Calculated properties

WMoN2 (P3m1), +2.25% uniaxial strain along [0001]
functional: MACE-MPA-0 (machine-learned potential)
volume per atom: 12.0 Å³ per atom

rhombohedral manganese metagermanate (MnGeO3) (R3c, #161)
functional: rigid-ion Morse (force field)
remark: not the ground state; doubtful
volume per atom: 10.0 Å³ per atom
experiment: MnGeO3 (Pbca): volume = 12.20 Å³/atom (diffraction)

MgHgV3O8 (P63mc)
functional: PBE+U
volume per atom: 12.2 Å³ per atom

cubic Cu6FeGeS8 (F-43m, #216), ε_biax = -0.8% in the (001) plane
functional: DFT (PBEsol)
volume per atom: 17.3 Å³ per atom

trigonal CdZnSSe (P3m1, #156)
functional: PBE+D3(BJ)
volume per atom: 24.3 Å³ per atom

Ho4Co3Ga16 (P4/mmm)
functional: DFT (PBE)
volume per atom: 17.5 Å³ per atom

TiWN (P4/nmm)
functional: DFT (PBEsol)
volume per atom: 11.7 Å³ per atom

Au2NaClBr2 (P3m1), at 2 GPa
functional: DFT (PBE)
volume per atom: 23.2 Å³ per atom

orthorhombic Pt2AgCu5 intermetallic (Cmmm, #65), ε_biax = +1.5% in the (010) plane
functional: DFT (PBE)
volume per atom: 13.8 Å³ per atom

rhombohedral magnesium zinc oxide (MgZnO2) (R-3m, #166), uniaxially strained by +3% along [11-20]
functional: PET-OMat-S (machine-learned potential)
volume per atom: 10.1 Å³ per atom

FeO (Fm-3m), +1% biaxial strain in the (001) plane
functional: SevenNet-0 (machine-learned potential)
volume per atom: 10.5 Å³ per atom
experiment: unstrained FeO (Fm-3m): volume = 10.12 Å³/atom (298 K, diffraction)

monoclinic VW4Ge3Si7 (Cm, #8), ε_biax = -3.6% in the (100) plane
functional: PET-OMat-S (machine-learned potential)
volume per atom: 13.3 Å³ per atom

rhombohedral lithium manganese vanadium oxide (Li2MnV3O8) (R3m, #160), uniaxially strained by -1.5% along [0001]
functional: DFT (PBE)
volume per atom: 10.2 Å³ per atom

monoclinic scandium indium gallium nitride (ScIn2GaN4) (Cm, #8), ε_biax = -0.5% in the (001) plane
functional: DFT (LDA)
volume per atom: 13.8 Å³ per atom

IrPd3GeSi3 (R3), at 4.5 GPa
functional: DFT (PBEsol)
volume per atom: 13.7 Å³ per atom

tetragonal copper gallium aluminum telluride (Cu2GaAlTe4) (I-4, #82), uniaxially strained by +2.4% along [100]
functional: MACE-MPA-0+D3(BJ) (machine-learned potential)
volume per atom: 27.3 Å³ per atom

Cs2Pb2Cl3Br3 (P-4m2), +2% biaxial strain in the (001) plane
functional: DFT (PBE)
volume per atom: 41.9 Å³ per atom

cubic barium zirconium titanium oxide (Ba2ZrTiO6) (Fm-3m, #225)
functional: DFT (PBEsol)
volume per atom: 13.5 Å³ per atom

tetragonal Cs2AuSbI6 (P4/mmm, #123)
functional: PET-MAD-S 1.6 (machine-learned potential)
volume per atom: 43.3 Å³ per atom

Hg2PBr (R3m), +3% biaxial strain in the (0001) plane
functional: DFT (LDA)
volume per atom: 28.7 Å³ per atom

orthorhombic CdHgSSe (Pmm2, #25)
functional: DFT (r2SCAN)
volume per atom: 27.4 Å³ per atom

berthierite (FeSb2S4)
functional: PET-OMAD-S (machine-learned potential)
volume per atom: 19.0 Å³ per atom
experiment: volume = 21.65 Å³/atom (diffraction)

silicon-II
functional: MACE-MPA-0 (machine-learned potential)
volume per atom: 15.2 Å³ per atom
experiment: Si (Fd-3m): volume = 20.02 Å³/atom (300 K, diffraction)

trigonal Hf2SSe3 (P3m1, #156), ε_biax = -2% in the (0001) plane
functional: r2SCAN+rVV10
volume per atom: 23.7 Å³ per atom

YGa2N3 (C2/c)
functional: PET-OMat-S (machine-learned potential)
volume per atom: 11.7 Å³ per atom

Heusler MnCo2Sb (Fm-3m, #225)
functional: SevenNet-0 (machine-learned potential)
volume per atom: 13.6 Å³ per atom

Li5NbO5 (C2/m)
functional: PET-OMAD-S+D3(BJ) (machine-learned potential)
volume per atom: 9.3 Å³ per atom

gallium antimonide-I, ε_biax = +2% in the (001) plane
functional: RPBE+D3
volume per atom: 30.2 Å³ per atom

cubic potassium hexabromoselenate (K2SeBr6) (Fm-3m, #225), at 3 GPa
functional: PBE+D3
volume per atom: 28.6 Å³ per atom
experiment: K2SeBr6 (Fm-3m) at ambient pressure: volume = 30.91 Å³/atom (diffraction)

tetragonal cesium lead tin bromide (Cs2PbSnBr6) (P4/mmm, #123), uniaxially strained by +2.4% along [100]
functional: CHGNet 0.3.0 (machine-learned potential)
volume per atom: 43.1 Å³ per atom

Sn2GeC (Pm)
functional: DFT (PBE)
volume per atom: 22.1 Å³ per atom

cubic indium aluminum phosphide (In3AlP4) (P-43m, #215), ε_biax = +2.4% in the (001) plane
functional: WC
volume per atom: 24.4 Å³ per atom